{"compound": "cubic Sr3CaAu", "space_group": "Pm-3m, #221", "method": "DFT (r2SCAN)", "room-temperature resistivity [uOhm cm]": 20.8}
{"compound": "orthorhombic NbMo4Si", "space_group": "Amm2, #38", "system": "-1% uniaxial strain along [001]", "method": "DFT (LDA)", "D(E) averaged from about 0.2 eV below to about 0.2 eV above E_F [states/eV per atom]": 0.829}
{"compound": "monoclinic Lu2BrClI4", "space_group": "Pm, #6", "method": "PET-OMat-S+D3(BJ) (machine-learned potential)", "volume [Å³/atom]": 34.6}
{"compound": "cubic Ca2Br3F", "space_group": "Pn-3m, #224", "method": "DFT-PBEsol", "volume [Å³/atom]": 25.9}
{"compound": "GaTaO4", "space_group": "Cmmm", "method": "HISS", "bulk modulus [GPa]": 237}
{"compound": "rhombohedral CuGaC4P3N", "space_group": "R3m, #160", "method": "DFT (r2SCAN)", "formation energy [eV atom⁻¹]": 0.83}
{"compound": "Sc2PBi", "space_group": "P63/mmc", "system": "+0.5% biaxial strain in the (11-20) plane", "method": "hybrid DFT (HSE06)", "calculated band gap [eV]": 0.00}
{"compound": "PdCoO2 delafossite", "system": "-0.8% biaxial strain in the (10-10) plane", "method": "PET-OMat-S (machine-learned potential)", "volume [Å³/atom]": 10.4}
{"compound": "Cs2Hg3Zr2S8", "space_group": "P-1", "method": "DFT-PBEsol", "volume [Å³/atom]": 28.5}
{"compound": "HfTaGa", "space_group": "Fmmm", "method": "hybrid DFT (HSE06)", "D(E) averaged from about 0.2 eV below to about 0.2 eV above E_F [states/eV per atom]": 0.248}
{"compound": "coloradoite (mercury telluride)", "system": "at 6 GPa", "method": "BLYP", "volume [Å³/atom]": 34.3, "expt.": "HgTe (F-43m) at ambient pressure: volume 33.85 Å³/atom (diffraction)"}
{"compound": "monoclinic Ca2Mg3Pd2", "space_group": "C2/m, #12", "method": "HISS", "remark": "without LO-TO splitting", "highest phonon wavenumber at q = 0 (without LO–TO splitting) [cm⁻¹]": 263}
{"compound": "rhombohedral Pb2HfTiO6", "space_group": "R3, #146", "method": "hybrid DFT (HSE06)", "calculated band gap [eV]": 3.42}
{"compound": "galena (lead(II) sulfide)", "system": "+0.5% uniaxial strain along [110]", "method": "DFT (LDA)", "volume [Å³/atom]": 25.1, "expt.": "unstrained PbS (Fm-3m): volume 25.91 Å³/atom (150 K, diffraction)"}
{"compound": "cubic Mg3GeO", "space_group": "Pm-3m, #221", "method": "WC", "wavenumber of the lowest-lying optical phonon at the Brillouin zone centre (negative if imaginary) [cm⁻¹]": 150.9}
{"compound": "delafossite AgInO2", "space_group": "R-3m", "system": "+1.2% uniaxial strain along [1-100]", "method": "hybrid DFT (HSE06)", "volume [Å³/atom]": 14.9, "expt.": "unstrained AgInO2 (R-3m): volume 14.63 Å³/atom (diffraction)"}
{"compound": "orthorhombic BaCaSi4", "space_group": "C2221, #20", "method": "SCAN", "D(E) averaged from about 0.4 eV below to about 0.4 eV above E_F [states/eV per atom]": 0.169}
{"compound": "orthorhombic Al5N3O3", "space_group": "Pmm2, #25", "method": "hybrid DFT (HSE06)", "conduction-band effective mass [mₑ]": 0.52}
{"compound": "orthorhombic HfSi2GeSe8", "space_group": "Cmm2, #35", "method": "DFT-PBEsol", "volume [Å³/atom]": 22.5}
{"compound": "orthorhombic InAl3P3Sb", "space_group": "Amm2, #38", "method": "DFT (r2SCAN)", "remark": "without LO-TO splitting", "highest phonon wavenumber at q = 0 (without LO–TO splitting) [cm⁻¹]": 395}
{"compound": "Hf2ZrS4Se2", "space_group": "Cm", "method": "HSE06+D3", "mass density [g/cm3]": 5.684, "average nearest-neighbor distance [angstrom]": 2.561, "lattice parameter a [angstrom]": 6.353, "b [angstrom]": 11.00, "cell parameter along the c axis [angstrom]": 6.140, "β (conventional cell) [degrees]": 90.03}
{"compound": "cubic Be4SO3", "space_group": "P-43m, #215", "method": "r²SCAN+D4", "formation energy [eV atom⁻¹]": -2.30}
{"compound": "tetragonal Pb4S2SeTe", "space_group": "I-4m2, #119", "system": "at 0.5 GPa", "method": "HISS", "volume [Å³/atom]": 28.9}
{"compound": "hexagonal NaAcSbH", "space_group": "P-6m2, #187", "system": "-1% uniaxial strain along [0001]", "method": "DSH+SOC", "calculated minimum direct band gap [eV]": 1.126}
{"compound": "triclinic AuBiW2O8", "space_group": "P-1, #2", "method": "PET-MAD-S 1.6+D3(BJ) (machine-learned potential)", "remark": "without LO-TO splitting", "highest phonon wavenumber at q = 0 (without LO–TO splitting) [cm⁻¹]": 885}
{"compound": "orthorhombic arsenic trifluoride", "space_group": "Pna21, #33", "system": "at 1.5 GPa", "method": "rVV10", "remark": "without LO-TO splitting", "highest phonon wavenumber at q = 0 (without LO–TO splitting) [cm⁻¹]": 642}
{"compound": "Sc2InAlN4", "space_group": "R-3m", "method": "DFT-PBEsol", "volume [Å³/atom]": 10.8}
{"compound": "BaTa2O6", "space_group": "P-31m", "method": "PET-OMat-S (machine-learned potential)", "bulk modulus [GPa]": 88}
{"compound": "monoclinic zinc molybdate", "method": "DFT-PBEsol", "volume [Å³/atom]": 10.8, "expt.": "ZnMoO4 (P-1): volume 14.27 Å³/atom (diffraction)"}
{"compound": "Zr2CuGe", "space_group": "P4/mmm", "system": "on the lattice of Ti2CuGe", "method": "N12", "remark": "doubtful", "average Fermi velocity [10⁵ m/s]": 3.882}
{"compound": "rhombohedral Hf2Ti2Ru", "space_group": "R-3m, #166", "method": "HISS", "calculated band gap [eV]": 0.00}
{"compound": "rhombohedral ScAlN2", "space_group": "R-3m, #166", "system": "-2.4% uniaxial strain along [11-20]", "method": "DFT-PBEsol", "wavenumber of the lowest-lying optical phonon at the Brillouin zone centre (negative if imaginary) [cm⁻¹]": 209.1, "κ_l,avg (300 K) [W/(m K)]": 30.04, "κ_L perpendicular to c at 300 K [W/(m K)]": 30.57, "lattice contribution to the c-axis thermal conductivity at 300 K [W/(m K)]": 28.98, "orientation-averaged phonon thermal conductivity at 300 K for isotopically pure material [W/(m K)]": 30.05}